cubic AlTiO3 (space group Pm-3m), at a pressure of 4 GPa by LDA -> mean atomic volume 10.7 Å3/atom
trigonal TaSi4C5 (space group P3m1) by PBEsol -> mean atomic volume 11.1 Å3/atom
stannite-type Cu2CdSnSe4 by r2SCAN -> mean atomic volume 24.6 Å3/atom; vs expt.: volume = 24.26 Å³/atom (diffraction)
rhombohedral Ca2Hg3Ge (space group R-3m), under uniaxial strain of +2% in the [11-20] direction by PBEsol -> mean atomic volume 22.7 Å3/atom